{"compound": "CePd₂Si₂", "space_group": "#139", "system": "-0.8% biaxial strain in the (001) plane", "method": "GGA-PBEsol", "magnetization M [μ_B/atom]": 0.04}
{"compound": "AlAs", "system": "+0.5% biaxial strain in the (001) plane", "method": "GFN1-xTB (tight binding)", "atomic volume [Å^3/atom]": 21.8, "measured": "unstrained AlAs (F-43m): volume = 22.67 Å³/atom (diffraction)"}
{"compound": "CdMnSeTe", "space_group": "#160", "method": "LDA", "remark": "not the ground state", "magnetization M [μ_B/atom]": 1.25}
{"compound": "KBiTi₂O₆", "space_group": "#123", "system": "at 5 GPa", "method": "GGA-PBEsol", "remark": "doubtful", "effective mass of electrons [m_0]": 0.67}